formula & symmetry & case & theory & result & measured \\
\hline
NaCaMn2O5 & Pmc21 & - & DFT (r2SCAN) & theoretical density 4.16 g/cm^3; cohesive energy of the solid 4.90 eV/atom & - \\
BaFe$_2$(AsO$_4$)$_2$ & P1, No. 1 & - & r²SCAN+U & atomic volume 13.4 Å3/atom & - \\
rhombohedral neodymium oxide fluoride & - & - & DFT-PBE & atomic volume 15.3 Å3/atom & volume = 14.74 Å³/atom (diffraction) \\
La2ThSnS3 & Cc & - & r²SCAN+rVV10 & theoretical density 6.80 g/cm^3; energy above the convex hull of competing phases 169 meV atom⁻¹; cohesive energy of the solid 5.83 eV/atom & - \\
Na$_4$OI$_2$ & I4/mmm, No. 139 & - & HSE06, on r²SCAN's cells & pressure derivative of the HSE06 energy gap 145.4 meV per GPa & - \\
Ag3SBr & Pm-3m & - & hybrid DFT (HSE06) & theoretical electronic band gap 2.05 eV & Ag3SBr (cubic anti-perovskite, Pm-3m): band gap = 0.97 eV (film, photothermal deflection spectroscopy) \\
Fe2UP2 & I4/mmm & - & DFT-PBE & magnetic moment per atom 0.00 μ_B/atom & - \\
As2SeS2 & Cmc21 & - & vdW-DF3-opt2 & theoretical density 3.88 g/cm^3 & - \\
dipotassium manganate & Pnma, No. 62 & bands: r2scan, kelvin: 600 & r²SCAN+DMFT on the frontier bands at 600 K & instantaneous local magnetic moment along one axis from DMFT on the frontier bands 1 Bohr magnetons & - \\
trilithium nitride & R3m, No. 160 & - & DFT (r2SCAN) & atomic volume 8.5 Å3/atom & Li3N (P6/mmm): volume = 11.36 Å³/atom (diffraction) \\
Ir$_5$Cu$_4$Zn & P4/n, No. 85 & - & DFT-PBE & enthalpy of formation 0.02 eV/atom & - \\
NbBe$_3$ & R$\bar{3}$m, No. 166 & compare: elements & DFT-PBEsol & V$_{PBEsol}$ 10.33 Å3/atom; PBEsol formation energy -0.226 eV/atom & - \\
Ba$_2$SeI$_2$ & R$\bar{3}$m, No. 166 & - & DFT (r2SCAN) & atomic volume 46.4 Å3/atom & - \\
Mn$_2$FeWO$_6$ & P1, No. 1 & - & r²SCAN+U & enthalpy of formation -2.01 eV/atom & - \\
CaReMnB$_6$ & Imm2, No. 44 & - & DFT-PBE & enthalpy of formation -0.38 eV/atom & - \\
RbBe$_2$F$_5$ & P321, No. 150 & - & r²SCAN+rVV10 & theoretical density 2.99 g/cm^3; energy above the convex hull of competing phases 5 meV atom⁻¹; cohesive energy of the solid 5.09 eV/atom & - \\
CsBeCl$_3$ & Pnma, No. 62 & - & r²SCAN+rVV10 & magnetic moment per atom 0.00 μ_B/atom & - \\
CsCl-type MgRh & Pm$\bar{3}$m, No. 221 & - & DFT (r2SCAN) & theoretical density 7.16 g/cm^3; cohesive energy of the solid 4.04 eV/atom; density of states at the Fermi level 0.449 per eV per atom & - \\
Li$_7$H$_3$O$_2$ & I4/mmm, No. 139 & - & DFT (r2SCAN) & atomic volume 9.8 Å3/atom & - \\
Na$_2$Mn$_3$Cl$_8$ & R$\bar{3}$m, No. 166 & - & r²SCAN+U+rVV10 & enthalpy of formation -1.77 eV/atom & - \\
TlBiSe2 & Fd-3m & - & r²SCAN+rVV10 & atomic volume 29.2 Å3/atom & - \\
ScZr$_2$Cl$_7$ & P312, No. 149 & - & r²SCAN+rVV10 & theoretical density 3.22 g/cm^3; energy above the convex hull of competing phases 22 meV atom⁻¹; cohesive energy of the solid 4.74 eV/atom & - \\
Na$_4$UO$_5$ & I4/m, No. 87 & - & DFT (r2SCAN) & enthalpy of formation -2.53 eV/atom & formation enthalpy = -2457 kJ/mol (298.15 K, solution calorimetry) \\
FeNi$_2$Pt & I$\bar{4}$m2, No. 119 & - & DFT-PBE & atomic volume 12.5 Å3/atom & - \\